DFT results

## ordered GaTe$_{0.5}$Se$_{0.5}$ (space group #187)
DFT-LDA results
volume: 26.6 Å³ per atom

## simple cubic Sb
WC results
volume: 29.1 Å³ per atom
expt.: volume 31.55 Å³/atom (diffraction)

## CsRbBr2 (space group R-3m)
PET-MAD-S 1.6 (machine-learned potential) results
volume: 45.2 Å³ per atom

## Zr$_2$SbN$_2$ (space group #139), at 2 GPa
LAK results
volume: 18.1 Å³ per atom

## In3GaTe4 (space group I422), -2.4% uniaxial strain along [001]
GGA-PBE results
volume: 31.7 Å³ per atom

## In2GaAlS6 (space group R3)
GGA-PBEsol results
volume: 19.6 Å³ per atom

## ScGe$_2$SbS$_5$ (space group #156)
DFT-LDA results
volume: 20.0 Å³ per atom

## ordered Sn$_{0.2}$Si$_{0.8}$C (space group #119), at 10 GPa
PET-OMat-S (machine-learned potential) results
volume: 11.0 Å³ per atom

## ordered Si$_{0.5}$Ge$_{0.5}$ (space group #166), -2% biaxial strain in the (0001) plane
GGA-PBE results
volume: 21.4 Å³ per atom

## W2Re2S3Se5 (space group P3m1)
vdW-DF-cx results
volume: 19.2 Å³ per atom

## Ni$_3$SeO$_6$ (space group #146)
GGA-PBEsol results
remark: not the ground state
volume: 9.6 Å³ per atom

## Nb$_2$Zr$_2$N$_3$ (space group #139), +1.2% uniaxial strain along [110]
AM05 results
volume: 12.7 Å³ per atom

## CdGePAs (space group #160)
GGA-PBEsol results
volume: 24.2 Å³ per atom

## Co4NiSi10 (space group I4/m), -2.25% biaxial strain in the (001) plane
GGA-PBEsol results
volume: 12.3 Å³ per atom

## In$_4$NPAs$_2$ (space group #6)
PBEsol+D3 results
volume: 23.8 Å³ per atom

## KB$_2$C$_6$ (space group #38), +0.5% uniaxial strain along [010]
GGA-PBE results
volume: 14.1 Å³ per atom

## Tl$_9$Sb$_2$AsS$_9$ (space group #156), +1% biaxial strain in the (11-20) plane
GGA-PBE results
volume: 30.5 Å³ per atom

## Ti$_2$PdZn (space group #123), -3% biaxial strain in the (001) plane
r²SCAN results
volume: 15.2 Å³ per atom

## SrBaZr$_2$O$_6$ (space group #225)
rigid-ion Morse (force field) results
volume: 14.6 Å³ per atom

## Si$_2$GeO$_6$ (space group #21), +3% biaxial strain in the (100) plane
CHGNet 0.3.0 (machine-learned potential) results
volume: 15.4 Å³ per atom

## Hg$_6$SeS$_2$Te$_3$ (space group #157), -1.5% biaxial strain in the (10-10) plane
PET-OMAD-S+D3(BJ) (machine-learned potential) results
volume: 29.0 Å³ per atom

## ordered PbSe$_{0.8}$Te$_{0.2}$ (space group #12), at 0.5 GPa
PET-MAD-S 1.6 (machine-learned potential) results
volume: 30.4 Å³ per atom

## TiCoNiSi$_2$ (space group #119)
GGA-PBEsol results
volume: 12.5 Å³ per atom

## ordered ZnS$_{0.6}$Se$_{0.4}$ (space group #160), +1.2% uniaxial strain along [1-100]
PET-OMat-S (machine-learned potential) results
volume: 21.7 Å³ per atom

## RuCo$_2$Si$_6$ (space group #164), -1.5% uniaxial strain along [0001]
MACE-MPA-0 (machine-learned potential) results
volume: 13.6 Å³ per atom

## ordered InSe$_{0.5}$S$_{0.5}$ (space group #31)
SevenNet-0 (machine-learned potential) results
volume: 26.9 Å³ per atom

## Sn$_2$HfTiO$_6$ (space group #38)
GGA-PBE results
volume: 13.8 Å³ per atom

## AlGaNSb (space group #7)
GGA-PBE results
volume: 18.6 Å³ per atom

## ordered ZnS$_{0.5}$Se$_{0.5}$ (space group #160), -0.8% uniaxial strain along [0001]
GGA-PBE results
volume: 22.2 Å³ per atom

## HfMo$_2$N$_3$ (space group #71)
GGA-PBEsol results
volume: 10.6 Å³ per atom

## HfSi$_2$O$_6$ (space group #5), +1.6% biaxial strain in the (001) plane
SCAN results
volume: 15.5 Å³ per atom

## Mg2Co3O5 (space group I-4m2)
rigid-ion Morse (force field) results
volume: 12.1 Å³ per atom